DFT results

OFR2 run on Pt2HgSn4 (R-3m) finished: density of states within about 0.2 eV of the Fermi energy = 0.340 states/eV per atom
DFT-LDA run on gray As, under biaxial strain of -1.2% in the (0001) plane finished: lowest zone-centre optic mode frequency (negative when imaginary) = 176.7 cm-1
optB88-vdW run on Mg6SnSiNF (F-43m, no. 216) finished: atomic volume = 17.0 Å^3/atom
GGA-PBEsol run on Ga2AlB2P5 (R3m, no. 160), R3m-ordered, unlike-pair fraction 36% finished: total energy with respect to the R3m configuration with 14% unlike-atom pairs = 3.620 meV/atom
rVV10 run on C9Fe3O9Te2 (P-1, no. 2), pressure: 1.5 GPa finished: computed energy gap = 1.62 eV
HSE run on Hf3Ru2Ni (I4/mmm, no. 139), I4/mmm-ordered, unlike-pair fraction 67% finished: density of states within about 0.4 eV of the Fermi energy = 0.464 states/eV per atom
rVV10 run on MgInAlTe4 (I-4, no. 82) finished: atomic volume = 34.7 Å^3/atom
HLE17 run on K3Na2AuO2Te (P-4m2, no. 115), under biaxial strain of +2% in the (001) plane finished: computed direct gap E_g,dir = 2.755 eV
GGA-PBEsol run on MgZn5S6 (C222, no. 21) finished: ΔH_f = -0.91 eV/atom
GGA-PBEsol run on PbAl2ZrO6 (Amm2) finished: conduction-band effective mass = 2.19 m_0
r2SCAN+D3(BJ)-ATM run on Y5P (R-3m, no. 166) finished: atomic volume = 30.7 Å^3/atom
PET-OMat-S (machine-learned potential) run on Pu3Al (P4mm), +3.6% biaxial strain in the (001) plane finished: atomic volume = 21.6 Å^3/atom
OFR2 run on TiNi3 (R-3m, no. 166) (remark: doubtful: it includes the strain energy of another functional's geometry) finished: E − E(I4/mmm) = -59.71 meV/atom
HSE03 run on CoPt5 (Amm2, no. 38) finished: density of states within about 0.2 eV of the Fermi energy = 0.690 states/eV per atom, spin polarization around the Fermi energy = -16.68 %, maximum spin magnetic moment on a single atom = 2.479 μ_B
N12 run on Pd6CuAu (P2/m, no. 10) (remark: doubtful: the average over energy may be far from the value at the Fermi level itself, and can even change the other way) finished: density of states within about 0.2 eV of the Fermi energy = 1.494 states/eV per atom
vdW-DF3-opt1 run on CuIn5 (P4/mmm), -3% biaxial strain in the (100) plane finished: density of states within about 0.2 eV of the Fermi energy = 0.430 states/eV per atom, total energy per atom referenced to zero strain = 9.629 meV/atom, mean in-plane stress σ_∥ (positive = tensile) = -1.960 GPa
SevenNet-0 (machine-learned potential) run on Cs4BeAs2 (R-3m, no. 166) finished: atomic volume = 43.8 Å^3/atom
r²SCAN run on InCuSn8 (C222, no. 21) finished: crystal density = 7.163 g/cm^3, mean nearest-neighbor separation = 2.813 Å, cell parameter a = 6.542 Å, lattice parameter b = 12.11 Å, c-axis lattice parameter = 6.604 Å, avg. NN distance at the In site (8 neighbors) = 3.105 Å
HSE run on HfZrV4Mo2C6 (Pm, no. 6), at the lattice parameters of HfZrTa4Mo2C6 finished: density of states within about 0.4 eV of the Fermi energy = 0.348 states/eV per atom
DFT-LDA run on C8H10INO (P-1, no. 2) finished: computed direct gap E_g,dir = 2.049 eV
GGA-PBEsol run on Pd7AuIn4 (P-6m2, no. 187), at the lattice parameters of Ni7AuIn4 finished: reflectance at 589 nm = 66.62 %, refractive index n (λ = 589 nm) = 1.535, imaginary part of the refractive index at 589 nm = 3.459, refractive index n (λ = 193 nm) = 1.804, imaginary part of the refractive index at 193 nm = 1.408
revTPSS run on AgZrNO (P4/mmm, no. 123), pressure: 10 GPa finished: density of states within about 0.2 eV of the Fermi energy = 0.220 states/eV per atom, Fermi velocity averaged over the Fermi surface = 6.577 10⁵ m/s
MACE-MPA-0+D3(BJ) (machine-learned potential) run on α-CF4 (C2/c, no. 15), pressure: 8 GPa finished: atomic volume = 10.6 Å^3/atom; vs experiment: CF4 (C2/c) at ambient pressure: volume 13.28 Å³/atom (diffraction)
PBE0-1/3 run on MgHg3S2Se2 (R3m, no. 160) finished: computed direct gap E_g,dir = 1.665 eV
PET-OMat-S (machine-learned potential) run on CoPb2 (Fddd, no. 70) finished: atomic volume = 21.9 Å^3/atom
HSE run on LaCrCl2F4 (I4/mmm, no. 139), AFM, alternating (101) planes finished: maximum spin magnetic moment on a single atom = 2.877 μ_B
SevenNet-0 (machine-learned potential) run on scheelite-type YVO4 (I41/a), -1.5% uniaxial strain along [001] finished: atomic volume = 12.2 Å^3/atom; vs experiment: unstrained YVO4 (I41/amd): volume 13.28 Å³/atom (diffraction)
HSE run on La4SnAsTe2 (P2/m, no. 10) finished: atomic volume = 33.3 Å^3/atom
GGA-PBEsol run on UFe4Si4 (I4/m, no. 87) (remark: not the ground state) finished: atomic volume = 13.2 Å^3/atom
r²SCAN run on Sc4AsS4 (C2/m, no. 12) finished: crystal density = 3.460 g/cm^3, mean nearest-neighbor separation = 2.577 Å, cell parameter a = 12.44 Å, lattice parameter b = 3.727 Å, c-axis lattice parameter = 9.176 Å, interaxial angle β in the conventional cell = 120.2 deg
r2SCAN0 run on Ge2Te5 (C2/m, no. 12) finished: computed energy gap = 1.31 eV
HSE06+D3 run on InGeTe3 (R-3, no. 148), under biaxial strain of -3% in the (0001) plane finished: atomic volume = 30.7 Å^3/atom